Simulation summary

With DFT-LDA, we obtain for orthorhombic Ca2V2S3O3 [Fmm2, no. 42] (remark: not the ground state; doubtful: it includes the strain energy of another functional's geometry) a ΔHf of -2.31 eV atom⁻¹.

Calculations on Y5LiIn4 [P4/mmm] (at 4 GPa) with r²SCAN yield a calculated band gap of 0.00 eV.

Calculations on rhombohedral CdGeO3 [R-3c, no. 167] (at a pressure of 10 GPa) with HSE06+D3(BJ) yield a calculated band gap of 3.35 eV.

With GGA-PBEsol, we obtain for hexagonal intermetallic HfCuIn [P-62m, no. 189] ((0001) plane strained biaxially by +1%) a mean atomic volume of 17.8 Å3/atom.

With DFT-LDA, we obtain for cubic intermetallic AgPd2Zn [Fm-3m, no. 225] (initially in the Fm-3m phase) an electronic density of states near the Fermi level (within about 0.2 eV) of 0.195 states/eV per atom, an average Fermi velocity of 9.174 10⁵ m/s, a Voigt–Reuss–Hill shear modulus of 30.39 GPa, a VRH-averaged elastic modulus E of 86.30 GPa, an elastic stiffness coefficient c11 of 187.2 GPa and an elastic stiffness coefficient c12 of 176.1 GPa.

With mBEEF, we obtain for orthorhombic Sn3Si6C [Imm2, no. 44] (ε_biax = +1% in the (001) plane, all other strains zero) (remark: doubtful: the k-mesh, or the interpolation on it, may be too coarse) an electronic density of states near the Fermi level (within about 0.2 eV) of 0.135 states/eV per atom.

Calculations on A15 Ta3Au (uniaxial [110] strain of +2.4%) with CHGNet 0.3.0 (machine-learned potential) yield a strain energy of 3.213 meV atom⁻¹ and a uniaxial normal stress (compression negative) of 2.388 GPa.

With MACE-MPA-0+D3(BJ) (machine-learned potential), we obtain for trigonal HgInTeI [P3m1, no. 156] ((0001) plane strained biaxially by +1.6%) a strain energy of 2.462 meV atom⁻¹ and an avg. in-plane stress (+ = tension) of 0.670 GPa.

With optB88-vdW, we obtain for RhLi7 [Fm-3m] a mean atomic volume of 15.4 Å3/atom.

With LAK, we obtain for rhombohedral intermetallic Fe4CoSn2 [R-3m, no. 166] (at a pressure of 12 GPa) an electronic density of states near the Fermi level (within about 0.2 eV) of 0.402 states/eV per atom, a spin polarization around the Fermi energy of -34.77 % and a maximum local spin moment of 2.846 μB.

Calculations on trigonal Cd2ZnS2Se [P3m1, no. 156] (at a pressure of 1.5 GPa) with r²SCAN yield a mean atomic volume of 23.9 Å3/atom.

With HSE, we obtain for La2HfN2S2 [I4/mmm] a calculated band gap of 1.81 eV.

With HSE, we obtain for cubic intermetallic Zr6AgAu [Pm-3, no. 200] (at the lattice parameters of Ti6AgAu) an electronic density of states near the Fermi level (within about 0.2 eV) of 0.649 states/eV per atom.

Experimentally, unstrained As (Cmce) has a band gap of 0.29 eV (quoted from a scanning tunnelling study). With MS-B86bl, we obtain for gray As [R-3m] (+3% uniaxial strain along [11-20]) a calculated band gap of 0.00 eV.

With r²SCAN+rVV10, we obtain for orthorhombic Cd2SeTe [Pmmn, no. 59] an electronic density of states near the Fermi level (within about 0.2 eV) of 0.218 states/eV per atom.

With WC, we obtain for Mg2V3O8 [C2/m] (-3% biaxial strain in the (001) plane) a net magnetic moment μ of 0.08 μB/atom.